Computed values

In experiments on TiB2 (P6/mmm), the resistivity is 6.6 μΩ cm (single crystal, 298 K). At the DFT (r2SCAN) level, AlB2-type titanium diboride (P6/mmm) shows an intrinsic resistivity at 300 K of 7 μΩ-cm.
At the DFT-PBEsol level, L10 NiCu shows an intrinsic resistivity at 300 K of 4 μΩ-cm.
Experiment gives unstrained LuAuGe (P63mc) a resistivity of 90 μΩ cm (polycrystal, 300 K). According to DFT-PBEsol, LuAuGe (P63mc) (+1.5% biaxial strain in the (0001) plane) (remark: doubtful) has an intrinsic resistivity at 300 K of 58 μΩ-cm.
According to DFT-PBEsol, titanium diantimonide (TiSb2) (I4/mcm) (biaxially strained by +1% in the (001) plane) (remark: doubtful) has an intrinsic resistivity at 300 K of 49 μΩ-cm.
According to DFT-PBEsol, SrAl2Si2 (P-3m1) (remark: doubtful) has an intrinsic resistivity at 300 K of 54 μΩ-cm.
According to DFT (r2SCAN), WTa2 (P-3m1) has an intrinsic resistivity at 300 K of 14 μΩ-cm.
According to DFT (r2SCAN), PtIn2 (Fm-3m) has an intrinsic resistivity at 300 K of 6 μΩ-cm.
According to DFT-PBEsol, W3Ti2 (I4/mmm) (cell parameters taken from W3Mo2) has an intrinsic resistivity at 300 K of 33 μΩ-cm.
At the DFT-PBEsol level, NbTa2CN2 (P-6m2) shows an intrinsic resistivity at 300 K of 20 μΩ-cm.
In the lab, Ta2Si (C16, I4/mcm) at ambient pressure shows a resistivity of 124 μΩ cm. According to DFT-PBEsol, Ta2Si (I4/mcm) (at 12 GPa) has an intrinsic resistivity at 300 K of 33 μΩ-cm.
According to DFT-PBEsol, CaAl2Si2 (P-3m1) has an intrinsic resistivity at 300 K of 38 μΩ-cm.
According to DFT-PBEsol, MoWC (Pmn2_1) has an intrinsic resistivity at 300 K of 20 μΩ-cm.
In experiments on PdTe (P63/mmc), the resistivity is 61.7 μΩ cm (NiAs-type hexagonal, single crystal, 300 K, four-probe resistivity). At the DFT (r2SCAN) level, kotulskite (palladium monotelluride) shows an intrinsic resistivity at 300 K of 27 μΩ-cm.
According to DFT-PBEsol, alpha-TiAu has an intrinsic resistivity at 300 K of 16 μΩ-cm.
According to DFT-PBEsol, ZrTiN (P4/nmm) has an intrinsic resistivity at 300 K of 47 μΩ-cm.
In experiments on Nb (Im-3m) at ambient pressure, the resistivity is 15.2 μΩ cm (273 K). At the DFT-PBEsol level, bcc niobium (pressure: 3 GPa) shows an intrinsic resistivity at 300 K of 16 μΩ-cm.
As measured, unstrained Cu3Sn (phase not stated) has a resistivity of 8.93 μΩ cm (298 K). At the DFT-PBEsol level, Cu3Sn (P6_3/mmc) (cell parameters taken from Ni3Sn) shows an intrinsic resistivity at 300 K of 4 μΩ-cm.
According to DFT (r2SCAN), ε-HfH2 (I4/mmm) has an intrinsic resistivity at 300 K of 13 μΩ-cm.
Experimentally, ScB2 (P6/mmm) has a resistivity of 55 μΩ cm. According to DFT-PBEsol, AlB2-type scandium diboride has an intrinsic resistivity at 300 K of 8 μΩ-cm.
According to DFT-PBEsol, TaGa3 (I4/mmm) has an intrinsic resistivity at 300 K of 28 μΩ-cm.
At the DFT-PBEsol level, B2 LuAu (Pm-3m) (biaxially strained by +3% in the (001) plane) shows an intrinsic resistivity at 300 K of 21 μΩ-cm.
According to DFT-PBEsol, Nb4CN2 (I4/mmm) has an intrinsic resistivity at 300 K of 34 μΩ-cm.
According to DFT (r2SCAN), RhIrAl2 (P4/mmm) (cell parameters taken from RhNiAl2) has an intrinsic resistivity at 300 K of 5 μΩ-cm.
At the DFT-PBEsol level, ZrMo2 (Fd-3m) (cell parameters taken from ZrZn2) shows an intrinsic resistivity at 300 K of 11 μΩ-cm.
At the DFT-PBEsol level, ZnLa (Pm-3m) (remark: doubtful) shows an intrinsic resistivity at 300 K of 41 μΩ-cm.
Experimentally, unstrained Sn (I41/amd) has a resistivity of 11.5 μΩ cm (293 K, bulk). According to DFT-PBEsol, white tin (tin) (+2% equibiaxial strain in (001), other strain components zero) has an intrinsic resistivity at 300 K of 11 μΩ-cm.
According to DFT-PBEsol, CaPd2P2 (I4/mmm) has an intrinsic resistivity at 300 K of 18 μΩ-cm.
Experiment gives Zr3Al (Pm-3m) at ambient pressure a resistivity of 93 μΩ cm (293 K). At the DFT (r2SCAN) level, Zr3Al (Pm-3m) (at 2 GPa) shows an intrinsic resistivity at 300 K of 35 μΩ-cm.
At the DFT-PBEsol level, ordered Hf0.5Zr0.5C (I4_1/amd) shows an intrinsic resistivity at 300 K of 15 μΩ-cm.
In experiments on Nb2C (hcp, P63/mmc), the resistivity is 65 μΩ cm (298 K). According to DFT-PBEsol, diniobium carbide (Nb2C) (P-3m1) has an intrinsic resistivity at 300 K of 35 μΩ-cm.
According to DFT (r2SCAN), ZrNbMo2 (Fm-3m) has an intrinsic resistivity at 300 K of 13 μΩ-cm.
Measurements on MoC (hexagonal) at ambient pressure find a resistivity of 50 μΩ cm. At the DFT-PBEsol level, gamma-MoC (P-6m2) (at 20 GPa) shows an intrinsic resistivity at 300 K of 6 μΩ-cm.